Computed values

Ba2FeF6 (space group I4/mmm), opposite spins on successive (101) layers; r2SCAN; magnetic moment per atom: 0.00 μ_B/atom
ordered Hf2TiSi0.5Ge1.5 (space group Amm2), [100] axis strained uniaxially by -1.2%; HSE06; calculated bandgap: 0.00 eV
TiCo7 (space group P-6m2), ε_biax = +1.5% in the (0001) plane; PBEsol (remark: doubtful); out-of-plane strain ε⊥ for the (0001) orientation: -0.921 %
Cd2HgBeTe4 (space group Cm); r²SCANh; calculated smallest direct gap: 1.479 eV
L12 VPd3, +1% biaxial strain in (001), no Poisson relaxation; AM05; magnetic moment per atom: 0.31 μ_B/atom
rock-salt InSb (space group Fm-3m); SevenNet-0 (machine-learned potential) (remark: without LO-TO splitting); maximum zone-center phonon frequency (no LO-TO splitting): 49 1/cm [lab value: InSb (F-43m): highest zone-centre phonon 179.5 cm⁻¹ (300 K, THz-TDS and far-FTIR reflectivity)]
CoPtNiSi3 (space group Pmm2), [100] axis strained uniaxially by -3.6%; r²SCAN+rVV10; volume per atom: 13.4 Å^3/atom
ordered Mg0.5Zn0.5HfPt2 (space group R-3m), [0001] axis strained uniaxially by +1.2%; PBEsol; density of states within about 0.2 eV of the Fermi energy: 0.494 states/eV per atom; strain energy per atom: 1.168 meV/atom; uniaxial stress (+ tensile, − compressive): 1.739 GPa
Mn5ZnGa4 (space group P4/mmm), ε_biax = +2.4% in the (001) plane; PBEsol; cell parameter a: 2.742 Å; lattice parameter c: 17.20 Å; density ρ: 7.947 g/cc; ⟨dNN⟩: 2.588 Å; distance from zinc to the closest atom in its first coordination shell: 2.598 Å; maximum distance from Zn to its first-shell neighbors: 2.742 Å
BaCo3Ni2 (space group P6/mmm); PBEsol; density of states within about 0.2 eV of the Fermi energy: 1.422 states/eV per atom; DOS spin polarization near EF: -83.55 %; VRH shear modulus G: 33.26 GPa; VRH Young's modulus: 91.53 GPa; C11: 145.5 GPa; C12: 107.8 GPa
BaLaCuS2Te (space group Cmcm); PBEsol; cell parameter a: 4.183 Å; b-axis length: 14.28 Å; lattice parameter c: 11.49 Å; density ρ: 5.148 g/cc; ⟨dNN⟩: 2.598 Å
Rh2NiSe6 (space group C2/m); PET-OMat-S (machine-learned potential); formation energy: -0.35 eV/atom
Zr2Ti2IrCu (space group P4/mmm); LDA (remark: doubtful: it includes the strain energy of another functional's geometry); formation energy: -0.38 eV/atom
VMnFeGa (space group F-43m), +1.2% uniaxial strain along [111]; r2SCAN (remark: doubtful); volume per atom: 13.4 Å^3/atom
MgZn2O3 (space group P3m1), [11-20] axis strained uniaxially by -1.2%; r²SCAN+D3(BJ); volume per atom: 11.6 Å^3/atom
Li2GeO3 (space group Imm2); r2SCAN; formation energy: -2.09 eV/atom